Simulation summary

We ran BLYP on tetragonal ordered Co2NiAl1.5In1.5 (space group I4/mmm) and found that its electronic DOS in a window of about ±0.4 eV centered on the Fermi energy is 0.604 states/eV per atom, its spin polarization near the Fermi level is 4.74 % and its maximum local spin moment is 0.428 Bohr magnetons.

We ran HSE on cubic SrSiO3 (strontium metasilicate) (space group Pm-3m) and found that its cell volume per atom is 9.7 Å3/atom. Measurements on SrSiO3 (C2/c) find a volume of 14.87 Å³/atom (293 K, diffraction).

We ran GGA-PBEsol on cubic Mg2GeSe4 (space group Fd-3m) and found that its cell volume per atom is 22.8 Å3/atom.

We ran GGA-PBEsol on ilmenite-type ZnSnO3 (space group R-3) (+1.5% biaxial strain in the (0001) plane) (remark: without LO-TO splitting) and found that its highest phonon wavenumber at q = 0 (without LO–TO splitting) is 590 cm^-1.

When tetragonal TiZrNi (space group I4mm) is calculated with GGA-PBEsol, the C13 is 119.2 GPa, the C33 is 163.9 GPa, the C44 is 53.61 GPa, the intraband plasma frequency ωp (isotropic average) is 4.000 eV, the in-plane Drude plasma frequency is 4.129 eV and the Drude plasma energy ħω_p along the c axis is 3.728 eV.

When tetragonal Ag5AuCu2 (space group I4/mmm) is calculated with HSE12s, the electronic DOS in a window of about ±0.2 eV centered on the Fermi energy is 0.235 states/eV per atom.

We ran PET-OMAD-S (machine-learned potential) on rhombohedral La3Au3SbAs2H3 (space group R3) (remark: without LO-TO splitting) and found that its highest phonon wavenumber at q = 0 (without LO–TO splitting) is 1342 cm^-1.

We ran SevenNet-0 (machine-learned potential) on triclinic ordered BiAl0.75Ga0.25O3 (space group P-1) (remark: without LO-TO splitting) and found that its highest phonon wavenumber at q = 0 (without LO–TO splitting) is 668 cm^-1.

When trigonal Zn6SeTe5 (space group P3m1) is calculated with HSE, the me* is 0.16 m0.

When orthorhombic Ta2Al3Pb (space group Fmmm) is calculated with r²SCAN, the formation energy per atom is 0.13 eV/atom.

We ran HSE on rhombohedral ordered Mg0.5Zn0.5Te (space group R3m) and found that its theoretical band gap is 2.29 eV.

When hexagonal Ti6BSi2 (space group P-62m) is calculated with GGA-PBEsol, the ρ(300 K) is 28.8 μΩ-cm.